DFT results

SCAN+rVV10 gives rhombohedral Pb2TeBr2 (R-3m) a calculated E_g of 1.8 eV.
rev-vdW-DF2 gives tetragonal HgRh2NiC (P4/mmm) a calculated E_g of 0.0 eV.
DFT (r2SCAN) predicts that MAX-phase Ti2CGe has a calculated E_g of 0.0 eV. In experiments on it, the band gap is 0 eV (a metal, no gap).
hybrid DFT (HSE06) predicts that HfNb2Mo3 (Amm2) (on the lattice of TiNb2Mo3) has a calculated E_g of 0.0 eV.
optB86b-vdW predicts that ScNaS2 (R-3m) (on the lattice of ScCuS2) has a calculated E_g of 2.1 eV.
r2SCAN+SOC predicts that trigonal PtAu2 (P-3m1) has a calculated E_g of 0.0 eV.
hybrid DFT (HSE06) gives trigonal LuMn2O6 (P-31m) a calculated E_g of 0.0 eV.
HSE12 gives rhombohedral SnSc2Se4 (R-3m) a calculated E_g of 1.4 eV.
DFT (LDA) gives orthorhombic ScGaAlN3 (Imm2) ((001) biaxial strain, ε = -3%) a calculated E_g of 1.2 eV.
HISS+SOC gives tetragonal CdInAlTe4 (I-4) a calculated E_g of 2.0 eV.
hybrid DFT (HSE06) predicts that TaMo5Rh2 (P-4m2) has a calculated E_g of 0.0 eV.
DD-RSH-CAM predicts that rhombohedral Na2TaBiO6 (R3) has a calculated E_g of 4.0 eV.
DFT (PBEsol) predicts that cubic Cs2RbIrO6 (Fm-3m) has a calculated E_g of 0.5 eV.
TPSS predicts that MnCrB2 (Amm2) (on the lattice of WCrB2) has a calculated E_g of 0.0 eV.
HSEsol predicts that monoclinic SnCl3 (C2/m) (under an applied pressure of 8 GPa) (remark: doubtful: the cells may differ in a second way, such as a distortion that only some of them made, so their differences needn't come from the stated change) has a calculated E_g of 2.5 eV.
hybrid DFT (HSE06) predicts that cubic NaBaLaWO6 (F-43m) has a calculated E_g of 3.9 eV.